* intermetallic V₈Cr (space group No. 139): MACE-MPA-0 (machine-learned potential) atomic volume 13.0 Å^3/atom
* rubidium sodium rhodium chloride (Rb₂NaRhCl₆) (space group No. 164): PBEsol atomic volume 27.9 Å^3/atom
* yttrium scandium gallium oxide (YScGa₂O₆) (space group No. 147): MACE-MPA-0 (machine-learned potential) atomic volume 12.0 Å^3/atom
* HfZrBiSb (space group P-3m1): PET-OMAD-S (machine-learned potential) atomic volume 24.7 Å^3/atom
* AgAuGe₄P₄ (space group No. 13): PBEsol atomic volume 18.9 Å^3/atom
* Y₄CNS₂ (space group No. 10): HSE06 atomic volume 18.1 Å^3/atom
* Sc2As (space group P4/nmm): PET-OMAD-S (machine-learned potential) atomic volume 19.2 Å^3/atom
* sodium thallium bromide (Na₂Tl₃Br₅) (space group No. 12): PBEsol atomic volume 31.5 Å^3/atom
* palladium copper silver antimonide (Pd₆CuAg₃Sb₂) (space group No. 8): PET-OMAD-S (machine-learned potential) atomic volume 15.8 Å^3/atom
* intermetallic Fe₄CoIr₇ (space group No. 65): r2SCAN (remark: not the ground state) atomic volume 13.4 Å^3/atom
* Ba2HfSe4 (space group I4/mmm): PET-OMAD-S (machine-learned potential) atomic volume 30.2 Å^3/atom
* nickel pyrovanadate (Ni₂V₂O₇) (space group No. 12): PBEsol atomic volume 11.4 Å^3/atom; vs lab value: Ni2V2O7 (P21/c): volume 11.33 Å³/atom (diffraction)
* intermetallic Cr₃Pd (space group No. 223): MS1 atomic volume 12.1 Å^3/atom
* Al₂BaB₂O₇ (space group No. 155): r2SCAN atomic volume 14.9 Å^3/atom
* intermetallic Sc₃AuAl₂ (space group No. 123): r2SCAN+SOC atomic volume 19.3 Å^3/atom
* ruthenium silver oxide (RuAgO₄) (space group No. 88): MACE-MPA-0 (machine-learned potential) atomic volume 13.8 Å^3/atom